Computed values

Calculations on Gadox (Gd₂O₂S) with DFT (r2SCAN) yield a formation enthalpy of -3.42 eV/atom. Measurements on it find a formation enthalpy of -1744 kJ/mol (powder, average of compiled experimental values). With r²SCAN+U, we obtain for MgV₄O₉ [P4/n, tetragonal] a formation enthalpy of -2.52 eV/atom. With DFT (r2SCAN), we obtain for Ca₄Hf₄O₁₁ [Pm, monoclinic] a formation enthalpy of -3.47 eV/atom. Calculations on wurtz-stannite Li₂CdGeO₄ with DFT (r2SCAN) yield a formation enthalpy of -1.94 eV/atom. Calculations on BaCaFe4O8 [P-31m] with r²SCAN+U yield a formation enthalpy of -2.19 eV/atom. With DFT (r2SCAN), we obtain for BiCu3S4 [Pmn21] a formation enthalpy of -0.29 eV/atom. Calculations on BaY2ZnO5 [Pnma] with DFT (r2SCAN) yield a formation enthalpy of -3.16 eV/atom. With DFT (r2SCAN), we obtain for LaGaO3 [Pm-3m] a formation enthalpy of -2.93 eV/atom. With r²SCAN+rVV10, we obtain for NdSBr [P2₁/c, monoclinic] a formation enthalpy of -2.32 eV/atom. With DFT (r2SCAN), we obtain for Ba₃(BO₃)₂ [R-3c, rhombohedral] a formation enthalpy of -3.02 eV/atom. With DFT (r2SCAN), we obtain for Yb₂MgSi₂ [P4/mbm, tetragonal] a formation enthalpy of -0.60 eV/atom. Calculations on C9H18S2Te [P21] with r²SCAN+rVV10 yield a formation enthalpy of -0.10 eV/atom. Calculations on Ca₂Bi₂O₂S₃ [C2/m, monoclinic] with DFT (r2SCAN) yield a formation enthalpy of -1.68 eV/atom. Calculations on Tl4O3 [P21/m] with r²SCAN+rVV10 yield a formation enthalpy of -0.76 eV/atom. With r²SCAN+rVV10, we obtain for BiBr3 [C2/m] a formation enthalpy of -0.81 eV/atom. In the lab, BiBr3 (P21/c) shows a formation enthalpy of -276.1 kJ/mol (298 K). With DFT (r2SCAN), we obtain for Sr₃YbRhO₆ [R-3c, rhombohedral] a formation enthalpy of -2.74 eV/atom.